compound & symmetry & case & method & remark & atomic volume [Å³/atom] & measured \\
\hline
Mo₃TaCN & Imm2 & - & r2SCAN+SOC & - & 12.4 & - \\
BeCdSn₂P₄ (beryllium cadmium tin phosphide) & I-4 & - & r2SCAN meta-GGA & - & 22.5 & - \\
CaRh₃Ga₂ intermetallic & P6/mmm & - & r2SCAN meta-GGA & - & 17.1 & - \\
SnS (tin sulfide) & Pnma & uniaxially strained by -1.2% along [001] & CHGNet 0.3.0 (machine-learned potential) & doubtful: it relaxed to a cell whose proportions differ from the given one's by over 8% & 25.7 & unstrained SnS (Pnma): volume 24.19 Å³/atom (diffraction) \\
Mg₄Ag₅PdSn₂ intermetallic & Cm & - & PET-MAD-S 1.6 (machine-learned potential) & - & 18.3 & - \\
TiPt2S2Se4 & P3m1 & - & optB88-vdW & - & 21.5 & - \\
SnCGeSi5 & Pmm2 & - & DFT (PBEsol) & - & 18.9 & - \\
BaSrAgBi intermetallic & F-43m & 4 GPa & GAM & - & 33.6 & - \\
Sr2PdPtP2 & Pc & - & r2SCAN meta-GGA & - & 21.6 & - \\
Sn₅Ge₂Si₃ & R3m & 2 GPa & GFN1-xTB (tight binding) & - & 26.6 & - \\
Ba₂Sr₂CaO₅ (barium strontium calcium oxide) & Cm & - & SevenNet-l3i5 (machine-learned potential) & - & 18.8 & - \\
MgPb₂Sn₂Se₅ (magnesium lead tin selenide) & R3m & - & r2SCAN+rVV10+SOC & - & 26.4 & - \\
SnGe (tin germanide) & P6₃mc & uniaxially strained by -0.5% along [0001] & PET-OMAD-S (machine-learned potential) & - & 28.4 & - \\
Al₂PSb & P3m1 & biaxial ε∥ = +2%, (0001) plane & HSE06 hybrid DFT & - & 25.4 & - \\
Sc₂Te (scandium telluride) & I4/mmm & biaxial ε∥ = -3%, (001) plane & BEEF-vdW & - & 22.1 & - \\
Hf₂AgCu intermetallic & P4/mmm & - & r2SCAN meta-GGA & - & 17.9 & - \\
Hf3Fe2Ni & P4/mmm & - & DFT (PBEsol) & - & 15.1 & - \\
Hf₄NiAl intermetallic & I422 & - & rMS-RPBEl & - & 18.8 & - \\
SnSi₃ (tin silicide) & P-3m1 & - & r2SCAN meta-GGA & - & 23.5 & - \\
BaSr₂Si₆ (barium strontium silicide) & R-3 & - & PET-OMAD-S (machine-learned potential) & - & 23.3 & - \\
SnGe₅Si₂ & Cmm2 & biaxial ε∥ = +1.5%, (001) plane & DFT-LDA & - & 23.6 & - \\
SrCaBiI (strontium calcium bismuth iodide) & R3m & - & HSE12s & - & 38.9 & - \\
CsScCdF6 & P312 & - & mBEEF & - & 20.9 & - \\
Gd3ScO & Pm-3m & at 6 GPa & AM05+U & not the ground state & 21.4 & - \\
CaF₂ (calcium fluoride) & Pnma & - & DFT (PBEsol) & - & 12.2 & CaF2 (Fm-3m): volume 13.59 Å³/atom (diffraction) \\
Cu₃Al₅ intermetallic & P-6m2 & - & DFT (PBEsol) & - & 14.0 & - \\
TiGeO₄ & P-42₁m & - & r2SCAN+rVV10 & - & 9.8 & - \\
TiPtPd₂ intermetallic & Cmcm & - & SevenNet-0 (machine-learned potential) & - & 15.3 & - \\
RbLiO₂ (rubidium lithium oxide) & P6₃/mmc & - & r2SCAN-L & - & 14.0 & - \\
Ga3Al2P2Sb3 & R3m & - & HSE06 hybrid DFT & - & 25.4 & - \\
AgRu₂ intermetallic & I4/mcm & - & DFT-LDA & - & 15.1 & - \\
NiAs-type MgTe & P63/mmc & - & r2SCAN+SOC & - & 26.3 & MgTe (P63mc): volume 32.42 Å³/atom (diffraction) \\